DFT results

## ilmenite-type CuVO3 (space group R-3)
r2SCANh results
calculated smallest direct gap: 1.515 eV
median energy of the optical transitions: 2.502 eV

## intermetallic Sr₂MgBi₂ (space group Cmc2₁, #36)
HSE results
calculated smallest direct gap: 1.036 eV

## Ga₃Al₂P₄As (space group R3m, #160), under biaxial strain of +0.5% in the (0001) plane
HSE results
calculated smallest direct gap: 2.354 eV

## Pb₄Zn₄Se₂Te₃S₃ (space group Pm, #6)
HSE results
remark: doubtful: the cells may differ in a second way, such as a distortion that only some of them made, so their differences needn't come from the stated change
calculated smallest direct gap: 1.097 eV

## In₂PAs (space group Pm, #6), under biaxial strain of +1.6% in the (001) plane
HSE results
calculated smallest direct gap: 0.675 eV

## perovskite yttrium scandate, ε = +1.5% along [100], all other strain components zero
GGA-PBEsol results
calculated smallest direct gap: 4.418 eV

## ScPb₂TaO₆ (scandium lead tantalum oxide) (space group P4/mbm, #127)
HSE results
calculated smallest direct gap: 2.856 eV

## GeFBr (space group P21/m)
HSE results
calculated smallest direct gap: 3.383 eV
hole mass (harmonic mean over directions): 0.524 m_e

## C₅H₁₂Cl₂N₂Pd (space group P2₁2₁2₁, #19), under 3 GPa
B3LYP results
calculated smallest direct gap: 4.068 eV

## carbon dioxide (space group Pnma, #62), optimized starting from the Pna2_1 phase
HSE06+D3 results
calculated smallest direct gap: 8.443 eV
energy relative to the Pnma structure: 0.05 meV/atom

## Zr₄Fe₂Pt₂SbAs₃ (space group C2, #5), under biaxial strain of -4.5% in the (100) plane
GLLB-SC results
calculated smallest direct gap: 1.799 eV

## wurtz-kesterite Ag₂ZnSiS₄, ε = +3% along [010], all other strain components zero
SCAN+rVV10 results
calculated smallest direct gap: 2.150 eV
experiment: unstrained Ag2ZnSiS4 (Pc): optical gap 3.28 eV (at an unstated temperature, by diffuse reflectance spectroscopy)

## La2YScO6 (space group P21/c)
HSEsol results
calculated smallest direct gap: 6.123 eV

## Cs₂PbTe₂ (cesium lead telluride) (space group Ibam, #72), under biaxial strain of +1.2% in the (001) plane
B1WC results
calculated smallest direct gap: 2.297 eV

## gallium phosphate (space group P6₂22, #180)
HSE results
calculated smallest direct gap: 6.586 eV
experiment: GaPO4 (P3121): band gap 7.1 eV

## KYbBr₃ (potassium ytterbium bromide) (space group Pm-3m, #221), under biaxial strain of -0.75% in the (111) plane
ωB97X results
remark: 4f levels left out
calculated smallest direct gap: 9.630 eV
energy relative to the unstrained cell: 0.424 meV/atom
mean in-plane stress, positive in tension: -0.244 GPa